With r2SCAN, we obtain for Co2Mo4C [Fd-3m, no. 227] an average Mo vibrational frequency ω_av of 180 cm-1, an average Co vibrational frequency ω_av of 213 cm-1 and an average C vibrational frequency ω_av of 596 cm-1. With r2SCAN+rVV10, we obtain for SiH2 [P2_1/m, no. 11] an average Si vibrational frequency ω_av of 296 cm-1 and an average H vibrational frequency ω_av of 1121 cm-1. Calculations on Y2NiB4O10 [P21/c] with r2SCAN+U yield an average Y vibrational frequency ω_av of 200 cm-1, an average Ni vibrational frequency ω_av of 242 cm-1, an average B vibrational frequency ω_av of 819 cm-1 and an average O vibrational frequency ω_av of 556 cm-1. Calculations on MnAg4Ge2S7 [Cc, no. 9] with r2SCAN yield an average Ag vibrational frequency ω_av of 67 cm-1, an average Mn vibrational frequency ω_av of 152 cm-1, an average Ge vibrational frequency ω_av of 201 cm-1 and an average S vibrational frequency ω_av of 250 cm-1. Calculations on PtSe [P4_2/mmc, no. 131] with r2SCAN yield an average Pt vibrational frequency ω_av of 121 cm-1 and an average Se vibrational frequency ω_av of 219 cm-1. Calculations on GaFe8Zn3O16 [Pm, no. 6] with r2SCAN+U yield a phonon band center of 349 cm-1, a Debye temperature Θ_D based on the mean phonon frequency ⟨ω⟩ of 670 K, a largest phonon DOS gap of 0 cm-1, an E_ZPE of 65.0 meV per atom and a constant-volume specific heat capacity at 298 K of 0.560 J g⁻¹ K⁻¹. Calculations on MgIn2Se4 [R-3m] with r2SCAN+rVV10 yield an average Mg vibrational frequency ω_av of 214 cm-1, an average In vibrational frequency ω_av of 125 cm-1 and an average Se vibrational frequency ω_av of 141 cm-1. With r2SCAN+rVV10, we obtain for C8H18BrLiN2O4 [Fdd2, no. 43] an average Li vibrational frequency ω_av of 427 cm-1, an average C vibrational frequency ω_av of 826 cm-1, an average O vibrational frequency ω_av of 477 cm-1, an average N vibrational frequency ω_av of 840 cm-1, an average H vibrational frequency ω_av of 1691 cm-1 and an average Br vibrational frequency ω_av of 65 cm-1. Calculations on NdCrS3 [Pnma] with r2SCAN yield an average Nd vibrational frequency ω_av of 110 cm-1, an average Cr vibrational frequency ω_av of 224 cm-1 and an average S vibrational frequency ω_av of 253 cm-1. With r2SCAN, we obtain for MgP [P42/mnm] an average Mg vibrational frequency ω_av of 242 cm-1 and an average P vibrational frequency ω_av of 263 cm-1. Calculations on TiYO3 [Cc, no. 9] with r2SCAN+U yield an average Y vibrational frequency ω_av of 193 cm-1, an average Ti vibrational frequency ω_av of 283 cm-1 and an average O vibrational frequency ω_av of 419 cm-1. With r2SCAN+rVV10, we obtain for tetragonal SnBaF4 an average Ba vibrational frequency ω_av of 100 cm-1, an average Sn vibrational frequency ω_av of 133 cm-1 and an average F vibrational frequency ω_av of 235 cm-1. With r2SCAN, we obtain for RuBi6O12 [P-1, no. 2] a phonon band center of 259 cm-1, a Debye temperature Θ_D based on the mean phonon frequency ⟨ω⟩ of 496 K, a largest phonon DOS gap of 31 cm-1, an E_ZPE of 48.1 meV per atom and a constant-volume specific heat capacity at 298 K of 0.261 J g⁻¹ K⁻¹. With r2SCAN, we obtain for Ca3CoC3N3 [P6_3/m, no. 176] an average Ca vibrational frequency ω_av of 181 cm-1, an average Co vibrational frequency ω_av of 286 cm-1, an average C vibrational frequency ω_av of 736 cm-1 and an average N vibrational frequency ω_av of 512 cm-1. With r2SCAN, we obtain for RbSiH3 [P21/m] an average Rb vibrational frequency ω_av of 65 cm-1, an average Si vibrational frequency ω_av of 201 cm-1 and an average H vibrational frequency ω_av of 1059 cm-1. Calculations on beta-AlLi5O4 with r2SCAN yield an average Li vibrational frequency ω_av of 440 cm-1, an average Al vibrational frequency ω_av of 492 cm-1 and an average O vibrational frequency ω_av of 436 cm-1. With r2SCAN, we obtain for MnP-type NiSi [Pnma] an average Ni vibrational frequency ω_av of 215 cm-1 and an average Si vibrational frequency ω_av of 313 cm-1. With r2SCAN, we obtain for YPdAs [Pnma] an average Y vibrational frequency ω_av of 151 cm-1, an average Pd vibrational frequency ω_av of 95 cm-1 and an average As vibrational frequency ω_av of 169 cm-1. With r2SCAN+U, we obtain for double perovskite MoErSr2O6 an average Sr vibrational frequency ω_av of 127 cm-1, an average Er vibrational frequency ω_av of 149 cm-1, an average Mo vibrational frequency ω_av of 260 cm-1 and an average O vibrational frequency ω_av of 384 cm-1. Calculations on Sm3InN [Pm-3m] with r2SCAN yield an average Sm vibrational frequency ω_av of 104 cm-1, an average In vibrational frequency ω_av of 97 cm-1 and an average N vibrational frequency ω_av of 378 cm-1. Calculations on Zn2Sr2O2TeSe [P3m1, no. 156] with r2SCAN yield an average Sr vibrational frequency ω_av of 126 cm-1, an average Zn vibrational frequency ω_av of 154 cm-1, an average O vibrational frequency ω_av of 369 cm-1, an average Te vibrational frequency ω_av of 109 cm-1 and an average Se vibrational frequency ω_av of 134 cm-1. Calculations on chalcopyrite SnZnSb2 with r2SCAN+rVV10 yield a phonon band center of 129 cm-1, a Debye temperature Θ_D based on the mean phonon frequency ⟨ω⟩ of 247 K, a largest phonon DOS gap of 0 cm-1, an E_ZPE of 23.9 meV per atom and a constant-volume specific heat capacity at 298 K of 0.224 J g⁻¹ K⁻¹. When it is measured, the Debye temperature is 243 K (polycrystal, from elastic constants, from pulse-echo speeds of sound extrapolated to zero porosity). With r2SCAN+U, we obtain for AlIn2FeO6 [R3, no. 146] an average Fe vibrational frequency ω_av of 251 cm-1, an average In vibrational frequency ω_av of 174 cm-1, an average Al vibrational frequency ω_av of 389 cm-1 and an average O vibrational frequency ω_av of 454 cm-1. Calculations on Ni3Se4O10Cl2 [C2/m, no. 12] with r2SCAN+U yield an average Ni vibrational frequency ω_av of 197 cm-1, an average Se vibrational frequency ω_av of 250 cm-1, an average Cl vibrational frequency ω_av of 201 cm-1 and an average O vibrational frequency ω_av of 429 cm-1.